{"compound": "MnBi2GeS6", "space_group": "R3", "method": "HSE06", "remark": "not the ground state; doubtful: the moment doesn't fit the electron count, so bands are partly filled on this k-mesh", "calculated widest DOS gap near the Fermi level EF [eV]": 0.342, "calculated E_gap (HOMO-LUMO) [eV]": 0.000, "largest atomic spin magnetic moment [Bohr magnetons]": 3.904}
{"compound": "ordered In₀.₆₂₅Ga₀.₃₇₅Te₀.₁₂₅Se₀.₈₇₅", "space_group": "Pm, monoclinic", "system": "neutral V_Se defect (site 3 of 7), 32-atom cell", "method": "GW (G0W0 from r2SCAN)", "calculated widest DOS gap near the Fermi level EF [eV]": 0.988, "calculated E_gap (HOMO-LUMO) [eV]": 0.988}
{"compound": "AlB3N4", "space_group": "R3m", "method": "HSE06", "calculated widest DOS gap near the Fermi level EF [eV]": 4.332, "calculated E_gap (HOMO-LUMO) [eV]": 4.332}
{"compound": "Cu₃PS₄", "space_group": "Pmn2₁, orthorhombic", "system": "Sb_S defect (site 2 of 3), 3.12% Sb", "method": "HSE06", "calculated widest DOS gap near the Fermi level EF [eV]": 0.796, "net magnetic moment of the simulation cell (spin only) [Bohr magnetons]": 1, "largest atomic spin magnetic moment [Bohr magnetons]": 0.347}
{"compound": "AlCdSbSe", "space_group": "R3m, rhombohedral", "system": "Sn_Sb defect, 1 in 16", "method": "DD-RSH-CAM", "remark": "doubtful: the k-mesh, or the interpolation on it, may be too coarse", "calculated widest DOS gap near the Fermi level EF [eV]": 0.717, "net magnetic moment of the simulation cell (spin only) [Bohr magnetons]": 1, "largest atomic spin magnetic moment [Bohr magnetons]": 0.138}
{"compound": "GeBi₂Te₄", "space_group": "R3̄m, rhombohedral", "method": "evGW@r2SCAN", "calculated widest DOS gap near the Fermi level EF [eV]": 0.900, "calculated E_gap (HOMO-LUMO) [eV]": 0.900, "experiment": "band gap 0.18 eV"}
{"compound": "LuF₃", "space_group": "Pm3̄m, cubic", "system": "Cl_F defect, 1 in 24", "method": "MGGAC", "calculated widest DOS gap near the Fermi level EF [eV]": 6.925, "calculated E_gap (HOMO-LUMO) [eV]": 6.925}
{"compound": "alpha-PbO2-type SnO₂", "system": "Lu_Sn defect, 1 in 8", "method": "PBEsol+D3(BJ)", "calculated widest DOS gap near the Fermi level EF [eV]": 1.400, "calculated E_gap (HOMO-LUMO) [eV]": 0.000, "experiment": "SnO2 (Pbcn): band gap 3.74 eV (film, optical transmission)"}
{"compound": "PtRb₂H₄", "space_group": "P4₂/mnm, tetragonal", "system": "neutral V_Rb defect, 56-atom cell", "method": "r2SCAN", "calculated widest DOS gap near the Fermi level EF [eV]": 3.673, "calculated E_gap (HOMO-LUMO) [eV]": 0.000}
{"compound": "ZnMg₅O₆", "space_group": "P4/mmm, tetragonal", "system": "Al_Zn defect, 1 in 4", "method": "HSE06", "calculated widest DOS gap near the Fermi level EF [eV]": 4.057, "calculated E_gap (HOMO-LUMO) [eV]": 0.000}
{"compound": "TiFe₃Bi₃PbO₁₂", "space_group": "P1, triclinic", "system": "neutral Pb_Bi defect (site 2 of 3), 40-atom cell", "method": "N12-SX", "remark": "not the ground state; doubtful", "calculated widest DOS gap near the Fermi level EF [eV]": 1.674}
{"compound": "Al₄Sc₃YN₈", "space_group": "Cm, monoclinic", "system": "neutral Oᵢ defect, 48-atom cell", "method": "PBEsol", "remark": "doubtful: the cell isn't fully relaxed", "calculated widest DOS gap near the Fermi level EF [eV]": 1.184, "calculated E_gap (HOMO-LUMO) [eV]": 1.184}
{"compound": "KLiCrO4", "space_group": "I-4", "method": "HISS", "calculated widest DOS gap near the Fermi level EF [eV]": 5.420, "calculated E_gap (HOMO-LUMO) [eV]": 5.420}
{"compound": "hexagonal CdSe", "method": "HSE06", "calculated widest DOS gap near the Fermi level EF [eV]": 1.530, "calculated E_gap (HOMO-LUMO) [eV]": 1.530, "experiment": "band gap 1.7 eV (hexagonal)"}
{"compound": "WO₃", "space_group": "P4̄2₁m, tetragonal", "method": "HSE06", "calculated widest DOS gap near the Fermi level EF [eV]": 2.272, "calculated E_gap (HOMO-LUMO) [eV]": 2.272, "experiment": "WO3 (P21/c): band gap 2.62 eV"}
{"compound": "6H-Ru₂CaBa₃O₉", "system": "neutral Caᵢ defect, 30-atom cell", "method": "HSE06", "remark": "not the ground state; doubtful: a missing or small moment may come from starting with too little spin, or none", "calculated widest DOS gap near the Fermi level EF [eV]": 1.716, "calculated E_gap (HOMO-LUMO) [eV]": 1.716, "net magnetic moment of the simulation cell (spin only) [Bohr magnetons]": 6, "largest atomic spin magnetic moment [Bohr magnetons]": 1.477}
{"compound": "BaAl2O4", "space_group": "P6322", "system": "Sc substituting for Al, 1 in 12", "method": "PBE0", "calculated widest DOS gap near the Fermi level EF [eV]": 6.233, "calculated E_gap (HOMO-LUMO) [eV]": 6.233, "experiment": "undoped BaAl2O4 (P63): band gap 5.8 eV (approximate)"}
{"compound": "ordered W₀.₇₅Mo₀.₂₅Se₀.₇₅Te₁.₂₅", "space_group": "Cm, monoclinic", "system": "Bi_Se defect (site 3 of 3), 1 in 6", "method": "M06-SX", "calculated widest DOS gap near the Fermi level EF [eV]": 0.763, "calculated E_gap (HOMO-LUMO) [eV]": 0.000}
{"compound": "Co₃Se₄O₁₀Cl₂", "space_group": "C2/m, monoclinic", "method": "CAM-B3LYP", "remark": "doubtful: the cell isn't fully relaxed", "calculated widest DOS gap near the Fermi level EF [eV]": 7.657, "calculated E_gap (HOMO-LUMO) [eV]": 7.657, "largest atomic spin magnetic moment [Bohr magnetons]": 2.712}
{"compound": "Ti2VO6", "space_group": "P42/mnm", "method": "HSE06", "remark": "doubtful", "calculated widest DOS gap near the Fermi level EF [eV]": 2.230}
{"compound": "IrN₂", "space_group": "P2₁/c, monoclinic", "system": "Sb_Ir defect, 1 in 16", "method": "r2SCAN", "calculated widest DOS gap near the Fermi level EF [eV]": 0.231, "calculated E_gap (HOMO-LUMO) [eV]": 0.231}
{"compound": "Zr2TiS6", "space_group": "P-3m1", "system": "neutral S vacancy (site 2 of 3), 36-atom cell", "method": "HSE06+D3(BJ)", "remark": "doubtful: the moment doesn't fit the electron count, so bands are partly filled on this k-mesh", "calculated widest DOS gap near the Fermi level EF [eV]": 0.338, "calculated E_gap (HOMO-LUMO) [eV]": 0.000, "net magnetic moment of the simulation cell (spin only) [Bohr magnetons]": 1.5, "largest atomic spin magnetic moment [Bohr magnetons]": 0.195}
{"compound": "β-TeI", "space_group": "C2/m, monoclinic", "system": "neutral V_Te defect (3-fold site), 24-atom cell", "method": "r2SCAN+D3(BJ)", "calculated widest DOS gap near the Fermi level EF [eV]": 0.806, "calculated E_gap (HOMO-LUMO) [eV]": 0.806, "experiment": "undoped TeI (β, C2/m): band gap 0.78 eV (single crystal, thermal gap from conductivity, electrical conductivity vs temperature)"}
{"compound": "tetragonal CdCu₂GeSe₄", "system": "Na_Ge defect, 1 in 4", "method": "HSE06", "calculated widest DOS gap near the Fermi level EF [eV]": 0.643, "calculated E_gap (HOMO-LUMO) [eV]": 0.000, "experiment": "undoped CdCu2GeSe4 (α, stannite type, I-42m): band gap 1.2 eV"}